Calculated properties

In the lab, MgSiN2 (wurtzite-derived orthorhombic, Pna21) at ambient pressure shows a highest zone-centre phonon of 1026 cm⁻¹ (powder, Raman). Within PBE, chalcopyrite MgSiN2 (space group I-42d) (at 2.5 GPa) (remark: without LO-TO splitting) is found to have a highest Γ-point phonon frequency of 862 cm-1.

α-SnO (space group P4/nmm) (+2.4% biaxial strain in the (001) plane) was studied in optB88-vdW (remark: doubtful: the pseudopotential, basis or grid may have caused an error; without LO-TO splitting), where its highest Γ-point phonon frequency equals 398 cm-1.

MgZn3O4 (space group Pmm2, no. 25) (-3% biaxial strain in the (001) plane) was studied in rigid-ion Morse (force field) (remark: without LO-TO splitting), where its highest Γ-point phonon frequency equals 658 cm-1.

NbZr3O8 (space group R-3m) was studied in SevenNet-0 (machine-learned potential) (remark: without LO-TO splitting), where its highest Γ-point phonon frequency equals 497 cm-1.

TlGaSSe (space group P-6m2) was studied in PET-OMAD-S+D3(BJ) (machine-learned potential) (remark: without LO-TO splitting), where its highest Γ-point phonon frequency equals 292 cm-1.

Within GFN1-xTB (tight binding), Si2CGe (space group P3m1) (-2.4% uniaxial strain along [0001]) (remark: without LO-TO splitting) is found to have a highest Γ-point phonon frequency of 689 cm-1.

Within PBEsol, WCoGe2Si2 (space group P4/mmm, no. 123) (remark: without LO-TO splitting) is found to have a highest Γ-point phonon frequency of 384 cm-1.

Ta3Si4As2 (space group C222, no. 21) was studied in PET-OMat-S (machine-learned potential) (remark: without LO-TO splitting), where its highest Γ-point phonon frequency equals 384 cm-1.

As measured, HfS2 (P-3m1) has a highest zone-centre phonon of 338 cm⁻¹ (Raman at room temperature). Within LDA, HfS2 (space group P42/nmc) (remark: without LO-TO splitting) is found to have a highest Γ-point phonon frequency of 387 cm-1.

Experiment gives unstrained InSb (zinc blende, F-43m) a highest zone-centre phonon of 180 cm⁻¹ (Raman spectroscopy). Within revPBE+D3(BJ), wurtzite indium(III) antimonide (+1% biaxial strain in the (11-20) plane) (remark: without LO-TO splitting) is found to have a highest Γ-point phonon frequency of 179 cm-1.

Within PBE, a sheet of zinc dichloride (+1% biaxial strain in its plane) (remark: without LO-TO splitting) is found to have a highest Γ-point phonon frequency of 262 cm-1.

Within MACE-MPA-0 (machine-learned potential), InAlO3 (space group I4/mcm, no. 140) (remark: without LO-TO splitting) is found to have a highest Γ-point phonon frequency of 818 cm-1.

B2 ruthenium monoaluminide (space group Pm-3m, no. 221) (-1.2% uniaxial strain along [001]) was studied in PBE (remark: without LO-TO splitting), where its highest Γ-point phonon frequency equals 313 cm-1.

Pb3HfTi2O9 (space group P4/mmm) was studied in SevenNet-l3i5 (machine-learned potential) (remark: without LO-TO splitting), where its highest Γ-point phonon frequency equals 702 cm-1.

As measured, Ge (4-layer polytype, P63/mmc) at ambient pressure has a highest zone-centre phonon of 299 cm⁻¹ (powder, Raman). Within GFN1-xTB (tight binding), 2H-germanium (at 1.5 GPa) (remark: without LO-TO splitting) is found to have a highest Γ-point phonon frequency of 240 cm-1.

In the lab, SiO2 (P3221) shows a highest zone-centre phonon of 1157 cm⁻¹ (1.5 K, infrared reflectivity fit). Within PBEsol, quartz (silicon dioxide) (space group P3_221, no. 154) (remark: without LO-TO splitting) is found to have a highest Γ-point phonon frequency of 1139 cm-1.

Within PBEsol, rock-salt tin antimonide (remark: without LO-TO splitting) is found to have a highest Γ-point phonon frequency of 87 cm-1.

When unstrained Se (trigonal, P3121) is measured, the highest zone-centre phonon is 29.5 meV, or 238 cm⁻¹ (A1 mode, Raman). Within PET-MAD-S 1.6+D3(BJ) (machine-learned potential), trigonal elemental selenium (+6.75% shear strain between [1-100] and [0001]) (remark: doubtful: it relaxed to a cell whose proportions differ from the given one's by over 8%; without LO-TO splitting) is found to have a highest Γ-point phonon frequency of 223 cm-1.

InGa2AlSb4 (space group Pmm2) (at 4 GPa) was studied in PBEsol (remark: without LO-TO splitting), where its highest Γ-point phonon frequency equals 343 cm-1.

MgZn3Cl8 (space group Immm) was studied in PBEsol (remark: without LO-TO splitting), where its highest Γ-point phonon frequency equals 333 cm-1.

Within PBE, NaBiSn2O6 (space group P4mm, no. 99) (remark: without LO-TO splitting) is found to have a highest Γ-point phonon frequency of 723 cm-1.

Within PET-OMat-S (machine-learned potential), Hf2Nb2VN5 (space group I4/mmm, no. 139) (remark: without LO-TO splitting) is found to have a highest Γ-point phonon frequency of 633 cm-1.

Within MACE-MPA-0 (machine-learned potential), TaAlB4 (space group Pmmm, no. 47) (remark: without LO-TO splitting) is found to have a highest Γ-point phonon frequency of 815 cm-1.

Within PET-OMat-S (machine-learned potential), Ge6SnSe7 (space group I4/mmm, no. 139) (remark: without LO-TO splitting) is found to have a highest Γ-point phonon frequency of 198 cm-1.

Within MACE-MPA-0 (machine-learned potential), CrPO2S2 (space group Cmmm) (remark: doubtful: it relaxed to a cell whose proportions differ from the given one's by over 8%; without LO-TO splitting) is found to have a highest Γ-point phonon frequency of 696 cm-1.

Fe2Co3Pd3 (space group P-4m2) was studied in EAM (force field) (remark: without LO-TO splitting), where its highest Γ-point phonon frequency equals 259 cm-1.

As measured, Te (P3121) has a highest zone-centre phonon of 141 cm⁻¹ (Raman at room temperature). tellurium-I was studied in PET-OMat-S (machine-learned potential) (remark: doubtful: it relaxed to a cell whose proportions differ from the given one's by over 8%; without LO-TO splitting), where its highest Γ-point phonon frequency equals 132 cm-1.

Within PET-OMAD-S (machine-learned potential), YScInN3 (space group I4mm, no. 107) (+1% biaxial strain in the (100) plane) (remark: without LO-TO splitting) is found to have a highest Γ-point phonon frequency of 569 cm-1.

Within PET-OMat-S (machine-learned potential), PtNi2IrGe2Si2 (space group Pm, no. 6) (remark: without LO-TO splitting) is found to have a highest Γ-point phonon frequency of 374 cm-1.

B2 WMo was studied in PBEsol (remark: without LO-TO splitting), where its highest Γ-point phonon frequency equals 189 cm-1.

Within PET-OMat-S (machine-learned potential), Al2NTe (space group R-3m, no. 166) (remark: without LO-TO splitting) is found to have a highest Γ-point phonon frequency of 333 cm-1.

Within MACE-MPA-0 (machine-learned potential), Ni3SnBi (space group P-6m2, no. 187) (remark: without LO-TO splitting) is found to have a highest Γ-point phonon frequency of 227 cm-1.